We ran DFT-PBEsol on Co2AuCuSn4 (P-3m1, trigonal) and found that its bulk modulus is 118 GPa. We ran DFT (r2SCAN) on Ca3AlO (Pm-3m, cubic) and found that its bulk modulus is 55 GPa. When Pd9SnPb2 (P-3m1, trigonal) is calculated with MACE-MPA-0 (machine-learned potential), the bulk modulus is 141 GPa. When NaBaSrO6At (F-43m, cubic) is calculated with hybrid DFT (HSE06), the bulk modulus is 81 GPa. We ran DFT (r2SCAN) on K3Na3AsP2H3 (R3, rhombohedral) and found that its bulk modulus is 19 GPa. When SnGeSi5C (I-4, tetragonal) is calculated with DFT (r2SCAN), the bulk modulus is 103 GPa. When Zn4SeTe3 (P3m1, trigonal) is calculated with DFT-PBEsol, the bulk modulus is 53 GPa. We ran hybrid DFT (HSE06) on Sc6CuAuAl4 (I4/mmm) and found that its bulk modulus is 87 GPa. When V2WB6 (P6/mmm, hexagonal) is calculated with DFT-PBEsol, the bulk modulus is 315 GPa. When rock salt lanthanum monotelluride (Fm-3m, cubic) is calculated with DFT-PBEsol, the bulk modulus is 62 GPa. In the lab, it shows a bulk modulus of 60.6 GPa. We ran DFT-PBEsol on InAlSe2 (P-1, triclinic) and found that its bulk modulus is 22 GPa. We ran DFT-PBEsol on NbRh5 (Cmmm, orthorhombic) and found that its bulk modulus is 281 GPa. We ran SevenNet-0 (machine-learned potential) on Ti4Au4Al3In (Imm2) and found that its bulk modulus is 139 GPa. When Mg4IrPtSi2 (P-6m2, hexagonal) is calculated with DFT-PBEsol, the bulk modulus is 113 GPa. When Ca3Sn2PbHg3O6Cl6 (Cm) is calculated with DFT-PBEsol, the bulk modulus is 47 GPa. We ran PET-OMat-S (machine-learned potential) on BaMg (Pmma, orthorhombic) and found that its bulk modulus is 13 GPa. When Ca2Ag3In2 (C2/m) is calculated with PET-OMAD-S (machine-learned potential), the bulk modulus is 53 GPa. When HgZnSeTe (Pmn2_1, orthorhombic) is calculated with MACE-MPA-0 (machine-learned potential), the bulk modulus is 41 GPa. When Sc2SiO5 (I41/amd) is calculated with DFT-PBEsol, the bulk modulus is 174 GPa. We ran PET-OMAD-S (machine-learned potential) on LaAgCu (C2/m) and found that its bulk modulus is 78 GPa. We ran MACE-MPA-0 (machine-learned potential) on MgCu2SiTe2S2 (Pmn2_1, orthorhombic) and found that its bulk modulus is 54 GPa. When BaCaSr2Zn2Bi4 (Cm, monoclinic) is calculated with PET-OMat-S+D3(BJ) (machine-learned potential), the bulk modulus is 31 GPa. We ran DFT-PBEsol on Ga2AlBAs4 (R3m, rhombohedral) and found that its bulk modulus is 79 GPa. We ran PET-OMat-S (machine-learned potential) on BaNiPtP3 (P2_1/c, monoclinic) and found that its bulk modulus is 79 GPa. When CuAl4 (R-3m, rhombohedral) is calculated with EAM (force field), the bulk modulus is 109 GPa. When strontium zinc oxide (R-3m, rhombohedral) is calculated with DFT-PBEsol, the bulk modulus is 67 GPa. We ran PET-OMAD-S+D3(BJ) (machine-learned potential) on AgAl3In2Se8 (P-4, tetragonal) and found that its bulk modulus is 39 GPa. We ran PET-MAD-S 1.6+D3(BJ) (machine-learned potential) on Zr2SSe3 (Pmn2_1, orthorhombic) and found that its bulk modulus is 36 GPa. We ran HISS on VSn2O6 (C2/m, monoclinic) and found that its bulk modulus is 172 GPa. When Nb3N2 (R-3c, rhombohedral) is calculated with PET-MAD-S 1.6 (machine-learned potential), the bulk modulus is 226 GPa. We ran SevenNet-0 (machine-learned potential) on Sr3STeSe (P2/m, monoclinic) and found that its bulk modulus is 39 GPa. When Ti2V2N (P4/mmm) is calculated with DFT-PBEsol, the bulk modulus is 204 GPa.